Computed values

Calculations on a (001) slab of ordered Sc₀.₅Al₀.₅N [I4₁/amd] (d_slab = 4.2 Å) with rev-vdW-DF2 yield a computed direct band gap of 1.049 eV.

With r2SCAN+D3(BJ), we obtain for a two-dimensional (2D) nanosheet of ordered GaSe₀.₅S₀.₅ [C2/m] (1L) a computed direct band gap of 2.774 eV.

With HSE06@PBE, we obtain for the (100) surface of Ga5P2As3 [Imm2] (5.9 Å film) a computed direct band gap of 1.078 eV. Experiment gives bulk GaAs0.6P0.4 (alloy, F-43m) a band gap of 1.91 eV (300 K).

With HSE06, we obtain for a (101̄0) slab of quartz (silica) [P3₁21] (d_slab = 10.0 Å) a computed direct band gap of 5.612 eV. Measurements on bulk SiO2 (P42/mnm) find an optical gap of 8.75 eV (single crystal, 290 K, optical absorption threshold).

Calculations on a (110) slab of bismuth tantalate [I4₁/amd] (d_slab = 5.3 Å) with HSE06@PBE yield a computed direct band gap of 4.677 eV. Experiment gives bulk BiTaO4 (P-1) a band gap of 2.77 eV (powder, UV-visible diffuse reflectance).

With PBEsol, we obtain for a (100) slab of R-niobium(V) oxide (d_slab = 19.3 Å) a computed direct band gap of 1.788 eV. When bulk Nb2O5 (orthorhombic, Pbam) is measured, the band gap is 3.5 eV.

Calculations on a two-dimensional (2D) nanosheet of TiAsI [P3m1] (1L) with HSEsol yield a computed direct band gap of 1.586 eV.

Calculations on a two-dimensional (2D) nanosheet of BiSb₇Te₁₂ [R3m] (2 layers thick) with HSE03 yield a computed direct band gap of 0.586 eV.

With HSE06+D3(BJ)-ATM, we obtain for a two-dimensional (2D) nanosheet of Sn₂AsPCl₂ [Pm] (1L) a computed direct band gap of 2.420 eV.

Calculations on a (010) slab of GeSc₂SeTe₃ [Imm2] (d_slab = 5.7 Å) with HSEsol yield a computed direct band gap of 1.529 eV.

Calculations on a sheet of In2SeS [P-3m1] (1 layer) with PBE+D3 yield a computed direct band gap of 1.657 eV.

With PBEsol+D3(BJ), we obtain for a two-dimensional (2D) nanosheet of BiSb₃Se₂Te₄ [Cm] (2 layers thick) a computed direct band gap of 0.458 eV.

With HSE06@PBE, we obtain for a (112̄0) slab of ZrSiC₂ [P6₃mc] (d_slab = 8.2 Å) a computed direct band gap of 1.760 eV.

Calculations on a (010) slab of Al₂InP₂As [Imm2] (d_slab = 12.0 Å) with HSE06@PBE yield a computed direct band gap of 2.197 eV.

With HSE06, we obtain for a (100) slab of ordered AlP₀.₅As₀.₅ [P4̄m2] (d_slab = 6.0 Å) a computed direct band gap of 1.152 eV.

Calculations on a two-dimensional (2D) nanosheet of BiLiCl₄ [C2/m] (1L) with HSE06@PBE yield a computed direct band gap of 4.135 eV.

With PBE0@PBE, we obtain for a two-dimensional (2D) nanosheet of antimonselite (antimony triselenide) (2 layers thick) a computed direct band gap of 1.995 eV. Experimentally, bulk Sb2Se3 (orthorhombic, Pnma) has a smallest direct gap of 1.17 eV (298 K).

Calculations on a (110) slab of rock-salt lead selenide (d_slab = 8.6 Å) with HSE06 yield a computed direct band gap of 1.674 eV. When bulk PbSe (rocksalt, Fm-3m) is measured, the smallest direct gap is 0.29 eV (300 K).

With HSE06@PBE, we obtain for Sr₃As₄ [Fdd2] a computed direct band gap of 1.395 eV.

With HSE06@PBE, we obtain for a (110) film of BP (about 8 Å thick) a computed direct band gap of 1.928 eV.

With LDA+SOC, we obtain for a two-dimensional (2D) nanosheet of ordered InTe₀.₅Se₀.₅ [P6₃mc] (1L) a computed direct band gap of 0.693 eV.

With PBE, we obtain for a (112̄0) slab of Sn₂CGe [R3m] (d_slab = 5.8 Å) a computed direct band gap of 0.409 eV.

Calculations on a (111) slab of antifluorite lithium telluride [Fm3̄m] (d_slab = 14.9 Å) with LDA yield a computed direct band gap of 3.024 eV.

Calculations on a (100) slab of AlGa₂PAs₂ [I4̄m2] (d_slab = 7.9 Å) with PBE yield a computed direct band gap of 1.542 eV.